First-principles data

compound & space group & case & theory & remark & result & experiment \\
\hline
W$_{2}$TiSiC$_{4}$ & P3m1 & +2% biaxial strain in the (0001) plane, other dimensions held & r²SCAN & - & mean distance to the nearest neighbour 1.978 Å; shortest distance from W to its first shell of neighbours 1.979 Å; longest distance from W to its first shell of neighbours 2.078 Å & - \\
CuAg & P6/mmm & - & PBEsol & - & density of states within about 0.2 eV of the Fermi level 0.316 states/eV per atom; shear modulus (Hill average) 33.16 GPa; Young's modulus (Hill average) 90.22 GPa; elastic constant C11 169.8 GPa; elastic constant C12 98.10 GPa; elastic constant C13 66.17 GPa & - \\
ordered Sn$_{0.25}$Si$_{0.75}$ & Cm & - & PET-MAD-S 1.6 (machine-learned potential) & without LO-TO splitting & highest zone-center phonon frequency 485 cm-1 & - \\
LaGaSe2 & P21 & at 4 GPa & PBEsol & - & lattice constant a 3.977 Å; lattice constant b 6.708 Å; lattice constant c 7.063 Å; density 6.734 g/cm³; mean distance to the nearest neighbour 2.694 Å; shortest distance from Ga to its first shell of neighbours 2.479 Å & - \\
Ni$_{6}$InSb & P$\bar{6}$m2 & - & r²SCAN & - & volume 12.5 Å³/atom & - \\
BaAu & P6$_{3}$/mmc & - & HSE06 & - & density of states within about 0.2 eV of the Fermi level 0.495 states/eV per atom; mean Fermi velocity 4.773 10⁵ m/s & - \\
SrCoO$_{6}$Br & P312 & +1% uniaxial strain along [0001] & DD-RSH-CAM & - & theoretical band gap 4.69 eV & - \\
AuSb & P2$_{1}$/m & - & WC & - & theoretical band gap 0.00 eV & - \\
ordered AgGa$_{0.5}$Al$_{0.5}$O$_{2}$ & Pnnm & - & PBEsol & - & mean electron effective mass 0.41 m_e & - \\
Lu4N2O3 & C2/m & - & r²SCAN & - & lowest optical phonon at the zone centre (negative if imaginary) 72.26 cm⁻¹; mean lattice thermal conductivity at 300 K 8.166 W/(m K); mean lattice thermal conductivity at 300 K with a single isotope of each element 8.169 W/(m K) & - \\
In$_{3}$Al$_{3}$P$_{2}$Sb$_{4}$ & P3m1 & at 3 GPa & HISS & - & theoretical smallest direct gap 0.582 eV & - \\
ordered PtCd$_{0.5}$Zn$_{0.5}$ & Pmmm & on the lattice of Pt2AgZn & LDA & - & density of states within about 0.2 eV of the Fermi level 0.242 states/eV per atom; mean Fermi velocity 10.10 10⁵ m/s & - \\
MgMoN2 & P63/mmc & +1% biaxial strain in the (0001) plane & HSE06 & - & theoretical band gap 1.03 eV & - \\
MgAu$_{2}$Al & Fm$\bar{3}$m & - & r²SCAN & - & volume 16.6 Å³/atom & - \\
ZrAuCl$_{6}$ & P$\bar{1}$ & - & HSE06+D3(BJ) & without LO-TO splitting & highest zone-center phonon frequency 353 cm-1 & - \\
FeNiPd7 & Fmm2 & - & PBEsol & - & net magnetic moment 0.69 μB/atom & - \\
ordered In$_{0.5}$Ga$_{0.5}$P$_{0.75}$As$_{0.25}$ & Cmm2 & - & PBEsol & - & lowest optical phonon at the zone centre (negative if imaginary) 61.35 cm⁻¹; mean lattice thermal conductivity at 300 K 27.67 W/(m K); mean lattice thermal conductivity at 300 K with a single isotope of each element 27.99 W/(m K) & - \\
CsLi$_{2}$VO$_{4}$ & I$\bar{4}$2m & - & MS2 & - & formation energy -2.24 eV/atom & - \\
CuPt-ordered In$_{0.5}$Al$_{0.5}$P & R3m & at 3 GPa & PBEsol & - & volume 21.9 Å³/atom & - \\
tetradymite Bi$_{2}$Te$_{2}$S & - & - & M06-HF & - & theoretical band gap 5.22 eV & band gap 0.22 eV (polycrystal, from the Seebeck coefficient against temperature) \\
SrPdH4 & Immm & - & r²SCAN & - & static dielectric constant 11.4 & - \\
CaCu$_{2}$GaSi & I4mm & on the lattice of CaRh2GaSi & PBEsol & - & phonon-limited resistivity at 300 K 14.8 μΩ cm & - \\
Be$_{2}$CdZn$_{2}$S$_{5}$ & R3m & +1% biaxial strain in the (11-20) plane & r²SCAN+D4 & - & energy relative to the unstrained cell 1.815 meV/atom; mean in-plane stress, positive in tension 1.577 GPa & - \\
NiAuCu$_{2}$ & R3m & - & r²SCAN & - & density 12.18 g/cm³; mean distance to the nearest neighbour 2.530 Å; lattice constant a 2.689 Å; lattice constant c 25.02 Å; mean distance from the Cu site to its 12 nearest neighbours 2.618 Å & - \\
Hf$_{3}$Se$_{4}$Te$_{2}$ & P$\bar{3}$m1 & - & r²SCAN & - & density of states within about 0.2 eV of the Fermi level 0.122 states/eV per atom & - \\
Cs3KRb2Au3Cl3 & Cm & - & PET-MAD-S 1.6 (machine-learned potential) & - & volume 40.6 Å³/atom & - \\
Na$_{2}$YScSe$_{3}$S & Pm & - & HSE06 & - & mean electron effective mass 0.58 m_e & - \\
PbRuTeO$_{6}$ & P312 & +2% biaxial strain in the (0001) plane & r²SCAN & - & volume 14.5 Å³/atom & - \\
K2SeSO8 & P1 & - & PBEsol & doubtful & mean electron effective mass 2.33 m_e & - \\
RbScIn2I6 & R3 & - & PET-MAD-S 1.6 (machine-learned potential) & - & elastic constant C44 5.15 GPa; Poisson's ratio (Hill average) 0.413; longitudinal speed of sound in a polycrystal 1.767 km/s; transverse speed of sound in a polycrystal 0.681 km/s; elastic Debye temperature 64.24 K & - \\
PtCu$_{3}$ & Pm$\bar{3}$m & - & vdW-DF2 & - & theoretical band gap 0.00 eV & band gap 0 eV (ordered L1_2, metallic, no gap) \\
NaLiCdSiS$_{2}$Se$_{2}$ & P1 & - & AM05 & - & theoretical smallest direct gap 2.138 eV & - \\